Q: What does r²SCAN+D3(BJ) give for tetradymite-type Bi$_2$Se$_2$Te?
A: The calculated largest energy gap near the Fermi level is 1.024 eV and the calculated gap between the highest occupied and lowest unoccupied levels is 1.024 eV.
When Bi2Se2Te (alloy, R-3m) is measured, the band gap is 0.25 eV (ARPES at 10-80 K).

Task: estimate the DSH result for a Ni atom occupying a Si lattice site in Ba$_3$SiO$_5$ (tribarium silicate) in I4/mcm (1 in 4) (remark: doubtful: the run may have ended in a false, metastable or unconverged electronic or spin state).
Answer: calculated largest energy gap near the Fermi level 4.356 eV, calculated gap between the highest occupied and lowest unoccupied levels 0.000 eV and maximum spin magnetic moment on a single atom 2.328 Bohr magnetons

Q: What does RS-DDH give for N substituting for O (site 3 of 9) in K3TaNb2O9 in Pm (1 in 18)?
A: The calculated largest energy gap near the Fermi level is 1.737 eV, the calculated gap between the highest occupied and lowest unoccupied levels is 1.737 eV, the total spin magnetic moment of the cell is 1 Bohr magnetons and the maximum spin magnetic moment on a single atom is 0.696 Bohr magnetons.

Q: What does MN15-L give for a Pb atom occupying an In lattice site in ordered HgIn$_{0.5}$Al$_{0.5}$Cl$_2$ in Cm (1 in 4)?
A: The calculated largest energy gap near the Fermi level is 0.826 eV and the calculated gap between the highest occupied and lowest unoccupied levels is 0.000 eV.

Q: What does r²SCAN+D4 give for a neutral P-on-N antisite defect (next to 2 Al and 2 In) in In$_5$Al$_2$N$_2$P$_5$ in Imm2 (28-atom cell)?
A: The calculated largest energy gap near the Fermi level is 0.507 eV and the calculated gap between the highest occupied and lowest unoccupied levels is 0.507 eV.

Task: estimate the DD-r²SCANH result for a neutral Cd vacancy (site 5 of 5) in PbCd5S2Se4 in Cm (36-atom cell).
Answer: calculated largest energy gap near the Fermi level 0.981 eV and calculated gap between the highest occupied and lowest unoccupied levels 0.935 eV

Task: estimate the v2-sregTM result for MgAlNO in Pca2$_1$.
Answer: calculated largest energy gap near the Fermi level 3.124 eV and calculated gap between the highest occupied and lowest unoccupied levels 3.124 eV

Task: estimate the r²SCANh result for V substituting for Ta in Ca2Ta2O7 in C2/m (1 in 6).
Answer: calculated largest energy gap near the Fermi level 4.724 eV and calculated gap between the highest occupied and lowest unoccupied levels 4.724 eV

Q: What does PBEsol+U give for a neutral Ba vacancy (8-fold site) in Ba6Ni5O15 in R32 (26-atom cell) (remark: doubtful)?
A: The calculated largest energy gap near the Fermi level is 0.456 eV.

Q: What does r²SCANh give for Hg substituting for Cd in MgCd2ZnO4 in C2/m (1 in 8)?
A: The calculated largest energy gap near the Fermi level is 1.658 eV and the calculated gap between the highest occupied and lowest unoccupied levels is 1.658 eV.

Task: estimate the HSE12 result for a Cl atom occupying an I lattice site in a sheet of ZrS$_2$I$_2$ (1 in 12).
Answer: calculated largest energy gap near the Fermi level 2.743 eV and calculated gap between the highest occupied and lowest unoccupied levels 2.743 eV

Task: estimate the HISS result for a P atom occupying a N lattice site in ordered In$_{0.25}$Ga$_{0.25}$Al$_{0.5}$N in P$\bar{4}$2c (1 in 16).
Answer: calculated largest energy gap near the Fermi level 2.708 eV and calculated gap between the highest occupied and lowest unoccupied levels 2.708 eV

Q: What does DD-r²SCANH give for Cs2KRhCl6 in Fm-3m?
A: The calculated largest energy gap near the Fermi level is 5.395 eV and the calculated gap between the highest occupied and lowest unoccupied levels is 5.395 eV.

Task: estimate the HSE06 result for a Mg atom occupying a Ga lattice site (next to 3 As and 1 P) in ordered In$_{0.5}$Ga$_{0.5}$P$_{0.25}$As$_{0.75}$ in Pm (12.5% Mg).
Answer: calculated largest energy gap near the Fermi level 0.839 eV and calculated gap between the highest occupied and lowest unoccupied levels 0.000 eV

Q: What does HSE06 give for a Mg atom occupying a Sn lattice site in chalcopyrite cadmium tin arsenide (1 in 8)?
A: The calculated largest energy gap near the Fermi level is 0.339 eV and the calculated gap between the highest occupied and lowest unoccupied levels is 0.000 eV.
Experiment gives undoped CdSnAs2 (I-42d) a band gap of 0.26 eV.

Q: What does PBE0 give for a Lu atom occupying a Sr lattice site in SrO$_2$ (strontium peroxide) in Cmcm (1 in 12) (remark: doubtful)?
A: The calculated largest energy gap near the Fermi level is 3.715 eV.

Task: estimate the PBEsol result for an Al atom occupying a Zn lattice site (site 6 of 8) in ordered ZnS$_{0.625}$Te$_{0.375}$ in Cm (6.25% Al).
Answer: calculated largest energy gap near the Fermi level 0.849 eV and calculated gap between the highest occupied and lowest unoccupied levels 0.000 eV

Task: estimate the TASK result for a neutral Hf-on-Ti antisite (next to 4 S and 2 Se) in a sheet of Hf3Ti2S4Se6 (30-atom cell).
Answer: calculated largest energy gap near the Fermi level 0.877 eV and calculated gap between the highest occupied and lowest unoccupied levels 0.877 eV

Task: estimate the DSH result for Si substituting for As (site 3 of 6) in GaAl3B2As6 in P3m1 (1 in 24).
Answer: calculated largest energy gap near the Fermi level 0.655 eV and calculated gap between the highest occupied and lowest unoccupied levels 0.000 eV

Q: What does r²SCAN give for a Sr atom occupying a Rb lattice site (site 1 of 3) in ordered Rb$_{1.5}$K$_{0.5}$AuSb in Pm (1 in 12)?
A: The calculated largest energy gap near the Fermi level is 1.287 eV and the calculated gap between the highest occupied and lowest unoccupied levels is 0.000 eV.

Q: What does r²SCAN+rVV10 give for a Si atom occupying a P lattice site in LaCrP$_2$O$_8$ in P$\bar{3}$ (1 in 6)?
A: The calculated largest energy gap near the Fermi level is 3.203 eV and the calculated gap between the highest occupied and lowest unoccupied levels is 0.000 eV.

Task: estimate the PBEsol result for a Ge atom occupying a Si lattice site in X1-LSO (1 in 4).
Answer: calculated largest energy gap near the Fermi level 4.064 eV and calculated gap between the highest occupied and lowest unoccupied levels 4.064 eV
Experiment gives undoped Lu2SiO5 (C2/c) an optical gap of 6.6 eV (8 K).

Q: What does LDA give for Zr$_2$Sn$_2$PtS$_{10}$ in P3m1?
A: The calculated largest energy gap near the Fermi level is 0.536 eV and the calculated gap between the highest occupied and lowest unoccupied levels is 0.536 eV.

Task: estimate the HSE12 result for In$_2$GaBAs$_4$ in Pmm2.
Answer: calculated largest energy gap near the Fermi level 0.775 eV and calculated gap between the highest occupied and lowest unoccupied levels 0.775 eV